La₂(O₂)₃ in Pm3̄ / r²SCAN / magnetic moment per atom: 0.00 μ_B/atom
AgSnSb₃Te₃ in R3m / LDA / theoretical density: 7.33 g cm⁻³ / total DOS at the Fermi energy: 0.22 per eV per atom
eulytine (Bi₄Si₃O₁₂) / r²SCAN / theoretical density: 6.74 g cm⁻³ / energy above the lowest-energy combination of other phases: -24 meV/atom / cohesive energy of the solid: 5.19 eV/atom; vs measured: density = 6.6 g/cm³ (eulytite)
Ti₃Te₄ in C2/m / r2SCAN+rVV10 (remark: the magnetic order is undecided) / magnetic moment per atom: 0.05 μ_B/atom
SrPd₂Ge₂ in I4/mmm / r²SCAN / flat-surface solar absorptance: 40 % / negative of the ratio of the real to the imaginary part of the permittivity at 532 nm: 0.31 / 532 nm reflectivity: 44 % / daylight transmittance at a film thickness of 10 nm: 50 % / 532 nm reflectivity contrast between light polarizations: 26 points
AgLu₂CuSe₄ in P3m1 / HSE06 / formation enthalpy: -1.37 eV/atom
Cs₂KAl₃F₁₂ in R3̄m / r²SCAN (remark: without LO-TO splitting) / maximum zone-center phonon frequency (no LO-TO splitting): 700 cm^-1
Ba₂SrBiN in Amm2 / r2SCAN+rVV10 / theoretical density: 6.11 g cm⁻³ / energy above the lowest-energy combination of other phases: 62 meV/atom / cohesive energy of the solid: 3.78 eV/atom
PbLaTe in P4/nmm / PBE / theoretical density: 7.98 g cm⁻³ / energy above the lowest-energy combination of other phases: 69 meV/atom / cohesive energy of the solid: 4.22 eV/atom / total DOS at the Fermi energy: 0.82 per eV per atom
CsLiO in P2₁/c / r²SCAN / average volume per atom: 20.4 Å³ per atom
Mg₄Ag₃Bi in P4/mmm / PBEsol / 300 K nanowire resistivity for a square cross section 8 nm on a side: 17.8 uOhm cm
Sr₃GeN in Pm3̄m / r²SCAN / formation enthalpy: -0.66 eV/atom
BaRhH2 in Cmcm / r2SCAN+rVV10, from the Fermi surface / direction-averaged plasma frequency: 2.91 eV
Po₂O₃(CO₃) in Cmc2₁ / r2SCAN+rVV10 / theoretical density: 6.97 g cm⁻³ / energy above the lowest-energy combination of other phases: 34 meV/atom / cohesive energy of the solid: 4.50 eV/atom
cubic LaTiO3 in Pm-3m / r²SCAN / formation enthalpy: -3.46 eV/atom
H₅O₂F in P2₁2₁2 / r²SCAN / magnetic moment per atom: 0.00 μ_B/atom
NiAs-type MgTe in P63/mmc / r2SCAN+rVV10 / maximum eigenvalue of the hole effective-mass tensor: 1.74 mₑ / VB1–VB2 splitting at the VBM: 0.13 eV / minimum interband spacing to the next-higher band over near-edge electron states: 4.47 eV / minimum VB1–VB2 splitting over states near the VBM: 0.02 eV
CsK₂Sb in Fm3̄m / HSE06 / computed bandgap energy: 1.61 eV; vs measured: band gap = 1.0 eV
Hg₂GeSe₄ in I4̄ / an optimally tuned hybrid (PBE-based) / tuned amount of Fock exchange in the short range: 25.7 % / mean-square spread of the Wannier orbital chosen for optimal tuning: 2.78 Å²
CuZnS2 in P-3m1 / r2SCAN+rVV10 / formation enthalpy: -0.45 eV/atom
LiPdCd₂ in Fm3̄m / PBEsol / computed bandgap energy: 0.00 eV
ZnNbOCl₄ in Cm / r2SCAN+rVV10 / minimum optical vibrational frequency: -39 cm^-1 / maximum phonon frequency ω_max at Γ (with NAC): 751 cm^-1
MgAl2Se4 in R-3m / r2SCAN+rVV10 / magnetic moment per atom: 0.00 μ_B/atom
chalcopyrite CuAlS2 in I-42d / r²SCAN / average volume per atom: 18.4 Å³ per atom; vs measured: volume = 18.38 Å³/atom (diffraction)
monoclinic GaAlO3 in C2/m / r²SCAN / static dielectric constant: 9.6
NaCl in P6₃/mmc / r²SCAN / theoretical density: 1.80 g cm⁻³ / cohesive energy of the solid: 3.23 eV/atom; vs measured: NaCl (Fm-3m): density = 2.16 g/cm³ (300 K), cohesive energy = 640 kJ/mol (enthalpy of atomization)
CsRb(N3)2 in R-3m / r²SCAN / theoretical density: 3.14 g cm⁻³ / cohesive energy of the solid: 3.92 eV/atom
Li₂BiSeBr₃ in P3m1 / r2SCAN+D4, averaged at 300 K / average hole effective mass: 2.63 mₑ
YScCCl₂ in R3m / r2SCAN+rVV10 / magnetic moment per atom: 0.00 μ_B/atom
Rb₂TlSbSe₃ in P2₁3 / HSE06 / computed bandgap energy: 2.48 eV
TlAsTe₂ in P2/c / HSE06 with spin-orbit coupling / computed bandgap energy: 0.54 eV; vs measured: TlAsTe2 (amorphous): optical gap = 0.62 eV (300 K)
KSnAs in R3m / HSE06+D3 / computed bandgap energy: 1.18 eV; vs measured: KSnAs (P63mc): optical gap = 0.65 eV (from a Tauc plot for an indirect gap, at an unstated temperature, by diffuse reflectance)